DFT results

formula  space group  case  lab value  method  remark  volume per atom [Å³/atom]
tetragonal Sb2S2Te  I4/mmm  -  -  GGA-PBE  -  26
Sn2GeSiO8  P2/m  -  -  revPBE+D3(BJ)  -  11
monoclinic Ag4Cr3CoO8  C2/m  -  -  PBE+U  -  12
β-gallium monosulfide  -  -1% (0001) biaxial strain  unstrained GaS (P63/mmc): volume = 21.57 Å³/atom (diffraction)  PBE+D3(BJ)  -  21
β-germanium(II) telluride  -  -  volume = 27.27 Å³/atom (diffraction)  DFT-LDA  -  25
orthorhombic MgS3  Pmm2  -  -  GGA-PBEsol  doubtful: the k-mesh, or the interpolation on it, may be too coarse  18
rhombohedral Y3Pd4  R-3  uniaxial strain ∥ [0001]: +3%  -  PET-MAD-S 1.6 (machine-learned potential)  -  21
Bi3Sb  Cm  +0.75% uniaxial strain along [100]  -  optB88-vdW  -  37
cubic mercury(II) telluride  F-43m  -  volume = 33.50 Å³/atom (diffraction)  GGA-PBEsol  -  35
tetragonal Sr2RuZrO6  P4/mmm  -  -  MACE-MPA-0 (machine-learned potential)  -  14
tetragonal AgIn4  I4/mmm  -  -  r²SCAN  -  24
NaLiNb2O6  R3  -0.8% biaxial strain in the (0001) plane  -  GGA-PBE  -  12
hexagonal TiSiC2  P63mc  -  -  PET-OMat-S (machine-learned potential)  -  12
cubic Be3ZnSe4  P-43m  -  -  PET-OMat-S (machine-learned potential)  -  19
orthorhombic SiSSe  I212121  -  -  GGA-PBE  -  25
monoclinic CdHgZn2S4  Cm  under 6 GPa  -  vdW-DF  -  23
TaCrN2  P4/mmm  -  -  PET-OMat-S (machine-learned potential)  -  10
HfSi5C5Sn  P3m1  at 10 GPa  -  PET-OMat-S (machine-learned potential)  -  12
tetragonal Co15Al4  P4/mmm  -2% (001) biaxial strain  -  GGA-PBEsol  -  11
B4SbAs3  P-43m  -  -  GFN1-xTB (tight binding)  -  14
Li2AgAl  F-43m  -  volume = 16.00 Å³/atom (diffraction)  SCAN  -  15
trigonal CaMgTe2  P3m1  -  -  PET-MAD-S 1.6 (machine-learned potential)  -  39
L12 Pt3Sn  -  under 2.5 GPa  Pt3Sn (Pm-3m) at ambient pressure: volume = 16.00 Å³/atom (diffraction)  r²SCAN  -  16
orthorhombic titanium orthosilicate  Cmmm  uniaxial strain ∥ [001]: +3%  -  revPBE  -  10
cubic CoTi  Pm-3m  -  -  GGA-PBE  -  13
rhombohedral AuGaSSe  R3m  -  -  PET-OMat-S (machine-learned potential)  -  19
rhombohedral CuZnSe2  R3m  -  -  GGA-PBEsol  -  21
cubic InAlO3  Pm-3m  under 8 GPa  -  revPBE  -  10
tetragonal Fe3Co3Ni4  P4mm  -  -  MEAM (force field)  -  11
orthorhombic YSc5N6  Pmmm  -  -  MACE-MPA-0 (machine-learned potential)  -  12
tetragonal MnFePt6  P4/mmm  -  -  GGA-PBEsol  -  14
trigonal ZrTiS4  P-3m1  -  -  MACE-MPA-0+D3(BJ) (machine-learned potential)  -  21